DFT results

compound & symmetry & system & functional & volume [Å³ per atom] & measured \\
\hline
Al₂Ca₂Se₅ & P3̄m1 & - & optB88-vdW & 26.4 & - \\
B1 cadmium monoxide & - & - & DFT (LDA) & 12.6 & volume 12.95 Å³/atom (diffraction) \\
AlGaPSb & Pmc2₁ & - & r2SCAN+D3(BJ) & 24.2 & - \\
Td-tungsten(IV) selenide & Pmn2₁ & - & r2SCAN+D3(BJ) & 21.2 & WSe2 (P63/mmc): volume 20.26 Å³/atom (diffraction) \\
SrZn2 & P6/mmm & - & DFT-r2SCAN & 25.0 & SrZn2 (Imma): volume 24.28 Å³/atom (diffraction) \\
GaN₆Y₅ & P2/m & - & MACE-MPA-0 (machine-learned potential) & 14.2 & - \\
C₂Co₂LuY & Fmmm & - & MACE-MPA-0 (machine-learned potential) & 14.7 & - \\
CHf₃N₃Zr & Pmmm & - & MACE-MPA-0 (machine-learned potential) & 11.9 & - \\
Au₇Cu₂ & P3̄1m & - & DFT-r2SCAN & 16.4 & - \\
Ge7Si & Cm & - & DFT-r2SCAN & 22.4 & - \\
GaLa₂Te & Cmcm & - & DFT-r2SCAN & 31.6 & - \\
Br₅I₃O₂W₂ & P1 & - & rVV10 & 28.4 & - \\
AsIn₃NP & Cm & - & PET-MAD-S 1.6 (machine-learned potential) & 22.6 & - \\
PdTa₂ & I4/mcm & - & DFT-PBEsol & 17.0 & - \\
fluorite-type platinum dialuminide & Fm3̄m & - & r2SCAN+rVV10 & 17.0 & volume 17.20 Å³/atom (diffraction) \\
Al₃As₂N & I4̄m2 & biaxially strained by +1.5% in the (001) plane & DFT (LDA) & 17.5 & - \\